Compound; Space group; observed; Functional; Cell volume per atom [A^3/atom]
tetragonal BaAg2Sn2; No. 139; volume 26.26 Å³/atom (diffraction); r²SCAN+rVV10; 26.5